First-principles data

With r2SCAN+D3(BJ), we obtain for monoclinic Ta<sub>2</sub>PdS<sub>6</sub> in C2/m, #12 (+2% biaxial strain in the (100) plane) (remark: doubtful: the gap is so narrow that the bands may be crossed or inverted) a calculated band gap of 0.1 eV. Experimentally, Ta2PdS6 (C2/m) has a band gap of 0.82 eV (nanostructure, 3 layers).

With DFT-HSE06, we obtain for MgGeAs2 in I-42d a calculated band gap of 1.5 eV.

Calculations on CsCuF6 in R-3 (on the lattice of CsAuF6) with RS-DDH yield a calculated band gap of 5.1 eV.

With HSE06+D3(BJ), we obtain for monoclinic C<sub>2</sub>H<sub>9</sub>N<sub>4</sub>O<sub>4</sub>As in Cc, #9 a calculated band gap of 6.5 eV.

Calculations on orthorhombic GaBN<sub>2</sub> in Aem2, #39 with GW (G₀W₀@PBE) yield a calculated band gap of 3.9 eV.

Calculations on trigonal Hg<sub>3</sub>Zn<sub>5</sub>S<sub>6</sub>Se<sub>2</sub> in P3m1, #156 (-1.6% biaxial strain in the (0001) plane) with DFT-HSE06 yield a calculated band gap of 0.6 eV.

Calculations on Na2BaSrB2O6 in C2/m (C2/m order with 60% unlike pairs) with PBE0-1/3 yield a calculated band gap of 7.1 eV.

Calculations on tetragonal C<sub>6</sub>H<sub>8</sub>FNO<sub>2</sub> in P4<sub>1</sub>, #76 with HSEsol yield a calculated band gap of 6.9 eV.

Calculations on orthorhombic Rb<sub>3</sub>ReO<sub>4</sub> in Imm2, #44 with HSEsol yield a calculated band gap of 3.0 eV.

Calculations on monoclinic Ge<sub>10</sub>SiC in Cm, #8 (at 4 GPa) with DFT-HSE06 yield a calculated band gap of 0.0 eV.

With DD-r2SCANH, we obtain for C5H5N3S in P-1 a calculated band gap of 4.5 eV.

With DFT-HSE06, we obtain for trigonal Zn<sub>7</sub>PbSe<sub>7</sub>Te in P3m1, #156 a calculated band gap of 1.0 eV.

Calculations on Zn<sub>2</sub>SiO<sub>4</sub>-II with HSE06@PBE yield a calculated band gap of 4.7 eV. In experiments on Zn2SiO4 (willemite, R-3), the band gap is 5.4 eV.

Calculations on monoclinic In<sub>4</sub>Sb<sub>2</sub>Se<sub>9</sub> in Cm, #8 with DFT (LDA) yield a calculated band gap of 0.0 eV.

With GW (G₀W₀@LDA), we obtain for monoclinic SrAuO<sub>2</sub> in C2/m, #12 a calculated band gap of 3.1 eV.

With PBEsol+D3, we obtain for γ-GaSe in R3m, #160 (+1.6% uniaxial strain along [1-100]) a calculated band gap of 0.8 eV. In experiments on unstrained GaSe (R3m), the band gap is 2.0 eV.

With DFT-HSE06, we obtain for Sr6N2BiAs in Fm-3m (on the lattice of Sr6N2BiSb) a calculated band gap of 1.1 eV.

Calculations on cubic TaPd<sub>7</sub> in Fm-3m, #225 with optB86b-vdW yield a calculated band gap of 0.0 eV.

Calculations on triclinic C<sub>14</sub>H<sub>14</sub>N<sub>4</sub>O<sub>4</sub> in P-1, #2 (at 2 GPa) with rVV10 yield a calculated band gap of 1.6 eV.

With WC, we obtain for trigonal LiCaLuF<sub>6</sub> in P3, #143 a calculated band gap of 7.8 eV.

With OFR2, we obtain for hexagonal Mg<sub>3</sub>Y<sub>3</sub>PtCu<sub>2</sub> in P-62m, #189 (at 8 GPa) a calculated band gap of 0.0 eV.

With DFT-HSE06, we obtain for cubic TiTaFeCo in F-43m, #216 (-1% biaxial strain in the (001) plane) (remark: doubtful) a calculated band gap of 0.0 eV.

Calculations on orthorhombic In<sub>2</sub>GaS in Cmcm, #63 (-2% biaxial strain in the (010) plane) with DFT-HSE06 yield a calculated band gap of 0.0 eV.

With DFT-HSE06, we obtain for tetragonal Ca<sub>2</sub>OSe in P4/nmm, #129 a calculated band gap of 3.5 eV.

With DFT-r2SCAN, we obtain for monoclinic InAl<sub>2</sub>GaSb<sub>3</sub>As in Pm, #6 (+2% biaxial strain in the (001) plane) (remark: doubtful: the gap is so narrow that the bands may be crossed or inverted) a calculated band gap of 0.1 eV.

Calculations on cubic LiTiRhPb in F-43m, #216 with DD-RSH-CAM yield a calculated band gap of 1.3 eV.

Calculations on cubic CdS in F-43m, #216 (+1% uniaxial strain along [110]) with DFT-r2SCAN yield a calculated band gap of 1.5 eV. When unstrained CdS (zincblende, F-43m) is measured, the band gap is 2.46 eV (300 K, direct).

Calculations on orthorhombic TiPt<sub>3</sub>Au<sub>2</sub> in Cmmm, #65 with r2SCAN+rVV10 yield a calculated band gap of 0.0 eV.

With DFT-HSE06, we obtain for orthorhombic Cs<sub>2</sub>SiAsP in Ima2, #46 a calculated band gap of 1.9 eV.

With DFT-PBEsol, we obtain for monoclinic Mg<sub>2</sub>Cd<sub>3</sub>ZnO<sub>6</sub> in P2/m, #10 (-1.5% uniaxial strain along [010]) a calculated band gap of 0.2 eV.

With M05-2X, we obtain for Mg2SiGeP2As2 in P1 (P1 order with 58% unlike pairs) a calculated band gap of 3.9 eV.

Calculations on monoclinic ordered TiSi<sub>0.75</sub>Ge<sub>0.25</sub> in P2/m, #10 (+3% uniaxial strain along [100]) with DFT-PBEsol yield a calculated band gap of 0.0 eV.